Calculated properties

Formula & Symmetry & System & Method & Remark & Result & lab value \\
\hline
AgF2 & P2_1/c & biaxially strained by -0.5% in the (001) plane & HSE06 & - & lowest ω_opt(Γ) (< 0 if imaginary) -382.7 cm-1 & - \\
D022 VPt3 & - & - & HSEsol & - & volume per atom 14.4 Å³/atom & volume = 14.36 Å³/atom (diffraction) \\
Cd3N & P-6m2 & - & GGA-PBEsol & - & crystallographic density Dx 8.417 g/cm3; nearest-neighbor distance averaged over all atoms 2.512 Å; unit-cell parameter a 3.261 Å; c-axis length 7.524 Å; average Cd-site bond length (first coordination sphere) 2.877 Å & - \\
SnPAsO6 & P312 & lattice fixed to that of SnVAsO6 & HISS & doubtful & calculated min. direct gap 2.344 eV & - \\
HgGa2SeTe3 & P1 & - & GGA-PBEsol & without LO-TO splitting & maximum zone-center phonon frequency (no LO-TO splitting) 230 cm-1 & - \\
Ni2CuAl & I4/mmm & biaxially strained by -1% in the (001) plane & mBEEF & - & volume per atom 11.0 Å³/atom & - \\
Na2TiCrS4 & P2/m & on the lattice of Na2TiCrSe4 & GGA-PBEsol & - & spin polarization near the Fermi level 97.71 %; max. atomic spin moment ms 3.078 μ_B & - \\
Co4NiPtGa6 & I4/mmm & - & HSE06 & - & calculated Eg 0.00 eV & - \\
BaPtZnGa2 & I-4m2 & - & rMS-RPBEl & - & enthalpy of formation -0.52 eV per atom & - \\
wolframite-type GaTaO4 & P2/c & - & LDA & doubtful & harmonic mean of the directional hole effective masses 2.025 m₀ & - \\
Co4N & Pm-3m & uniaxial strain ε = -1% along [111] & PET-OMat-S (machine-learned potential) & - & ΔE vs. the undeformed cell 0.754 meV per atom; σ (uniaxial, tension positive) -2.279 GPa & - \\
BaSrH3I & C2/m & - & GGA-PBEsol & - & static relative permittivity 11.7 & - \\
SnPtS2Se2 & P-3m1 & biaxially strained by -1% in the (0001) plane & rVV10 & without LO-TO splitting & maximum zone-center phonon frequency (no LO-TO splitting) 311 cm-1 & - \\
MgY2GeN4 & I-42m & - & GGA-PBEsol & - & calculated min. direct gap 1.982 eV & - \\
In3AlNAs3 & Cm & lattice fixed to that of In3AlNP3 & GGA-PBEsol & without LO-TO splitting & maximum zone-center phonon frequency (no LO-TO splitting) 507 cm-1 & - \\
Co4FeNi3 & Im-3m & - & r²SCAN & - & lowest ω_opt(Γ) (< 0 if imaginary) 92.67 cm-1 & - \\